Q: What does rev-vdW-DF2 give for PtS2 (P-3m1) (remark: without LO-TO splitting)?
A: The highest-frequency Γ mode without LO–TO splitting is 329 cm-1.
In the lab, PtS2 (P-3m1) shows a highest zone-centre phonon of 343 cm⁻¹ (film, Raman).

Task: estimate the MACE-MPA-0 (machine-learned potential) result for AlN (remark: without LO-TO splitting).
Answer: highest-frequency Γ mode without LO–TO splitting 722 cm-1
Experiment gives AlN (F-43m) a highest zone-centre phonon of 646 cm⁻¹ (film, infrared spectroscopic ellipsometry).

Q: What does PET-OMat-S (machine-learned potential) give for AlSc3Ge (Pm-3m) (remark: without LO-TO splitting)?
A: The highest-frequency Γ mode without LO–TO splitting is 371 cm-1.

Q: What does PBE give for CoAl (P-6m2) (remark: without LO-TO splitting)?
A: The highest-frequency Γ mode without LO–TO splitting is 384 cm-1.

Q: What does MACE-MPA-0 (machine-learned potential) give for ScAuAl (F-43m) (remark: without LO-TO splitting)?
A: The highest-frequency Γ mode without LO–TO splitting is 214 cm-1.

Task: estimate the rVV10 result for CoMnCl2Br2 (C2/m) (remark: not the ground state; without LO-TO splitting).
Answer: highest-frequency Γ mode without LO–TO splitting 224 cm-1

Task: estimate the SCAN result for ordered InP0.5As0.5 (P-4m2) (remark: doubtful: the result may have an error that comes from the set-up or the analysis; without LO-TO splitting).
Answer: highest-frequency Γ mode without LO–TO splitting 309 cm-1

Q: What does PET-OMAD-S (machine-learned potential) give for Au2As2S3TeSe2 (Cm) (remark: without LO-TO splitting)?
A: The highest-frequency Γ mode without LO–TO splitting is 383 cm-1.

Task: estimate the PET-MAD-S 1.6 (machine-learned potential) result for PtTlCsCl3Br3 (R3m) (remark: without LO-TO splitting).
Answer: highest-frequency Γ mode without LO–TO splitting 309 cm-1

Task: estimate the PBE+D3(BJ) result for ordered Mg0.75Zn0.25O (Pm-3m) (+2.4% shear deformation between [001] and [110]) (remark: without LO-TO splitting).
Answer: highest-frequency Γ mode without LO–TO splitting 527 cm-1

Q: What does PBEsol give for TaSiGe2 (P-4m2) (remark: without LO-TO splitting)?
A: The highest-frequency Γ mode without LO–TO splitting is 325 cm-1.

Task: estimate the CHGNet 0.3.0+D3(BJ) (machine-learned potential) result for MgZnSSe (P3m1) (remark: without LO-TO splitting).
Answer: highest-frequency Γ mode without LO–TO splitting 307 cm-1